First-principles data

Crystal & Space group & System & Method & Remark & Volume per atom [Å³/atom] & experiment \\
\hline
rhombohedral Sc2FeVO6 & R3 & (0001) biaxial strain, ε = -1.6% & PBEsol & doubtful & 10.4 & - \\
monoclinic MoCrSb4 & Cm & (001) biaxial strain, ε = -1.2% & r²SCAN & - & 21.5 & - \\
rhombohedral NiCr2SnO6 & R3 & (11-20) biaxial strain, ε = +0.75% & rigid-ion Morse (force field) & - & 10.6 & - \\
rock-salt sodium fluoride & Fm-3m & (001) biaxial strain, ε = +0.8% & SevenNet-l3i5 (machine-learned potential) & - & 13.1 & unstrained NaF (Fm-3m): volume 12.49 Å³/atom (341 K, diffraction) \\
2H-gallium(III) arsenide & - & - & HSE06 & - & 22.9 & GaAs (F-43m): volume 22.59 Å³/atom (diffraction) \\
cubic RbLi3Ta4O12 & Im-3 & - & PBEsol & - & 11.2 & - \\
hexagonal Mg4Pd2GaAl & P-6m2 & - & r²SCAN & - & 17.9 & - \\
Au3AgSn3 & Cm & -0.5% biaxial strain in the (100) plane & PBEsol & - & 21.5 & - \\
brannerite-type zinc metavanadate & - & - & LDA & - & 10.4 & ZnV2O6 (C2): volume 11.07 Å³/atom (diffraction) \\
orthorhombic Nb2MoIr3Co6 & Pmmm & - & PBEsol & - & 12.6 & - \\
tetragonal Nb2Al & I4/mmm & - & OFR2 & - & 17.1 & - \\
monoclinic Sc5Co & C2/m & - & PET-OMat-S (machine-learned potential) & - & 21.6 & - \\